HSE03 predicts that the (010) facet of Sc3AlN4 (space group #12) (6.2 Å thick) (remark: doubtful: the cells may differ in a second way, such as a distortion that only some of them made, so their differences needn't come from the stated change) has a calculated electronic band gap of 1.95 eV.
r2SCAN gives the Sb_{Co} defect in cobalt gallate (space group #141) (sublattice concentration 1/4) (remark: doubtful: it includes the strain energy of another functional's geometry) an energy of substitution of 3.53 eV.
PBE+D3(BJ) predicts that the Te_{i}^{×} defect in MoSeTe (space group #187) (24-atom simulation cell, with respect to the elemental phases) has an E_form of 3.80 eV.
LDA predicts that 1T-platinum diselenide (space group #164) has a density of states N(E) averaged over approximately EF ± 0.2 eV of 0.259 states/eV per atom.
PBEsol gives the C_{B} defect in AlB2-type niobium diboride (6.25% C doping, +1.2% biaxial strain in the (0001) plane) a density of states N(E) averaged over approximately EF ± 0.4 eV of 0.342 states/eV per atom.
r2SCAN gives the (110) facet of Heusler Ni2MnSn (6.3 Å thick) a workfunction of 4.58 eV.
rVV10 gives the Bi_{Mo} defect (site 1 of 4) in Mo2SeTe3 (space group #25) (x_Bi = 25%) a calculated energy of the lowest unoccupied state relative to the highest occupied state of 0.000 eV.
PBEsol predicts that the (001) surface of rock-salt TiC (space group Fm-3m) (8.6 Å film) has a workfunction of 4.51 eV. In the lab, it shows a work function of 3.8 eV ((001) face, experiment quoted from Oshima et al.).
PBE gives the (100) facet of monoclinic aluminum niobate (5.8 Å thick) a valence band maximum below the vacuum level of 7.49 eV.
r2SCAN predicts that SnGeO4 (space group #65) (remark: doubtful: it includes the strain energy of another functional's geometry) has a ΔHf of -1.86 eV per atom.
PET-OMat-S (machine-learned potential) predicts that Zr3CN2 (space group #11) has a modulus of rigidity (Hill average) of 145.2 GPa, an isotropic Young's modulus in the Voigt–Reuss–Hill (VRH) scheme of 359.9 GPa, a maximum phonon frequency at Γ (simulation cell) of 584.9 cm-1, a ν_VRH of 0.240, a polycrystalline P-wave velocity of 7.799 km s⁻¹ and a S-wave velocity of the polycrystalline material of 4.564 km s⁻¹.
revPBE+D3(BJ) gives Zn2SSe (space group #160) (remark: doubtful: it includes the strain energy of another functional's geometry) a ΔHf of -0.77 eV per atom.